Computed values

r2SCAN+D3(BJ) gives C12Br8N4S2 (space group C2/m) a Br-site bond distance averaged over the first neighbor shell of 1.875 Å.

HLE16 predicts that rhombohedral RbK4AuAs2 (space group No. 166) has a conduction-band effective mass of 0.29 m0.

GGA-PBEsol gives perovskite potassium magnesium fluoride (space group No. 221) a calculated lowest direct bandgap of 7.427 eV.

HSE12s gives trigonal CsMnFeCl6 (space group No. 163) (remark: not the ground state) a magnetic moment per atom of 1.11 μ_B/atom.

r²SCAN gives rhombohedral Rb2FeSe2O6 (space group No. 166) a volume per atom of 16.0 Å3/atom.

r2SCAN+D3(BJ) predicts that InTeBr (space group C2/m) (on the lattice of RhTeBr) has a mean NN distance of 2.733 Å and an average of the 6 shortest interatomic distances from the In site of 2.784 Å.

revTPSS predicts that Ba2IrAu (space group R3m) (+2.4% biaxial strain in the (0001) plane) has an average electron speed at the Fermi level of 2.083 10⁵ m/s.

r²SCAN predicts that tetragonal LuInOSe2 (space group No. 129) has a calculated band gap of 0.95 eV.

LDA gives trigonal nickel perrhenate (space group No. 147) (spin-parallel state) a volume per atom of 14.0 Å3/atom.

SCAN predicts that K2Li4SbAs (space group Pmm2) has a median energy of optical transitions of 3.951 eV.

Experiment gives unstrained TiSe2 (P-3m1) a volume of 21.60 Å³/atom (diffraction). rev-vdW-DF2 predicts that 1T-titanium diselenide (+1.5% [1-100] uniaxial strain) has a volume per atom of 21.6 Å3/atom.

HSE gives tetragonal Mg6OsS6O2 (space group No. 139) a magnetic moment per atom of 0.13 μ_B/atom.